Y2O2BrI in P4mm (+2.25% shear strain between [110] and [001]) was studied in r2SCAN+D3(BJ) (remark: without LO-TO splitting), where its highest phonon wavenumber at q = 0 (without LO–TO splitting) equals 531 cm⁻¹.
Within r²SCAN, ζ′-SnAu5 (+0.75% uniaxial strain along [0001]) (remark: without LO-TO splitting) is found to have a highest phonon wavenumber at q = 0 (without LO–TO splitting) of 129 cm⁻¹.
rhombohedral AgCaTeI in #166 was studied in rVV10 (remark: without LO-TO splitting), where its highest phonon wavenumber at q = 0 (without LO–TO splitting) equals 205 cm⁻¹.
BaAuSn in P63/mmc (-0.75% biaxial strain in the (11-20) plane) was studied in HSE (remark: without LO-TO splitting), where its highest phonon wavenumber at q = 0 (without LO–TO splitting) equals 147 cm⁻¹.
monoclinic ordered Al2Se1.5S0.5Te in #5 was studied in GGA-PBEsol (remark: doubtful: this method may have relaxed the cell to another structure than the given one; without LO-TO splitting), where its highest phonon wavenumber at q = 0 (without LO–TO splitting) equals 374 cm⁻¹.
Within GGA-PBEsol, tetragonal BeCa3N2O in #123 (remark: without LO-TO splitting) is found to have a highest phonon wavenumber at q = 0 (without LO–TO splitting) of 1227 cm⁻¹.
CsKNa2Te2 in P-3m1 was studied in PET-OMAD-S+D3(BJ) (machine-learned potential) (remark: without LO-TO splitting), where its highest phonon wavenumber at q = 0 (without LO–TO splitting) equals 186 cm⁻¹.
orthorhombic Al6Ga3ZrHf2 in #69 (at 2 GPa) was studied in r²SCAN (remark: without LO-TO splitting), where its highest phonon wavenumber at q = 0 (without LO–TO splitting) equals 351 cm⁻¹.
tetragonal TiInPd2 in #123 was studied in r²SCAN (remark: without LO-TO splitting), where its highest phonon wavenumber at q = 0 (without LO–TO splitting) equals 236 cm⁻¹.
trigonal ReNbSe2Te2 in #156 was studied in r2SCAN+rVV10 (remark: without LO-TO splitting), where its highest phonon wavenumber at q = 0 (without LO–TO splitting) equals 289 cm⁻¹.
Within r²SCAN, triclinic TiCa4N4 in #2 (remark: without LO-TO splitting) is found to have a highest phonon wavenumber at q = 0 (without LO–TO splitting) of 717 cm⁻¹.
chalcopyrite SnCdAs2 in #122 (+1.6% biaxial strain in the (110) plane) was studied in N12 (remark: without LO-TO splitting), where its highest phonon wavenumber at q = 0 (without LO–TO splitting) equals 216 cm⁻¹.
Within HSE03, hexagonal CoMnGe (remark: without LO-TO splitting) is found to have a highest phonon wavenumber at q = 0 (without LO–TO splitting) of 267 cm⁻¹.
La2MnCoSi6 in Amm2 (-2.25% biaxial strain in the (001) plane) was studied in r²SCAN (remark: without LO-TO splitting), where its highest phonon wavenumber at q = 0 (without LO–TO splitting) equals 399 cm⁻¹.
KCuAl2Se4 in I-4 was studied in GGA-PBEsol (remark: without LO-TO splitting), where its highest phonon wavenumber at q = 0 (without LO–TO splitting) equals 364 cm⁻¹.
Within GGA-PBEsol, trigonal Au2YAs2 in #164 (remark: without LO-TO splitting) is found to have a highest phonon wavenumber at q = 0 (without LO–TO splitting) of 188 cm⁻¹.
kesterite CdCu2GeS4 in #82 was studied in GGA-PBEsol (remark: without LO-TO splitting), where its highest phonon wavenumber at q = 0 (without LO–TO splitting) equals 351 cm⁻¹. In the lab, CdCu2GeS4 (Pmn21) shows a highest zone-centre phonon of 388 cm⁻¹ (powder, 295 K, micro-Raman).
orthorhombic LiMgTe2 in #38 was studied in PET-MAD-S 1.6 (machine-learned potential) (remark: without LO-TO splitting), where its highest phonon wavenumber at q = 0 (without LO–TO splitting) equals 272 cm⁻¹.
tetragonal Al3Rh2Nb in #123 (+2% biaxial strain in the (001) plane) was studied in HSE (remark: without LO-TO splitting), where its highest phonon wavenumber at q = 0 (without LO–TO splitting) equals 408 cm⁻¹.
Within r²SCAN, monoclinic Rb4HCl2Br in #10 (+1% uniaxial strain along [100], other dimensions held) (remark: without LO-TO splitting) is found to have a highest phonon wavenumber at q = 0 (without LO–TO splitting) of 443 cm⁻¹.
Within LDA, α-O (at 3 GPa) (remark: without LO-TO splitting) is found to have a highest phonon wavenumber at q = 0 (without LO–TO splitting) of 1606 cm⁻¹.
rhombohedral Cd4BeS2Te3 in #160 was studied in r²SCAN (remark: without LO-TO splitting), where its highest phonon wavenumber at q = 0 (without LO–TO splitting) equals 578 cm⁻¹.
Within GGA-PBEsol, rhombohedral Cs2SeN2 in #166 (remark: without LO-TO splitting) is found to have a highest phonon wavenumber at q = 0 (without LO–TO splitting) of 2206 cm⁻¹.
Within r²SCAN, trigonal ZnBaO2 in #152 (-3.6% uniaxial strain along [0001]) (remark: without LO-TO splitting) is found to have a highest phonon wavenumber at q = 0 (without LO–TO splitting) of 630 cm⁻¹.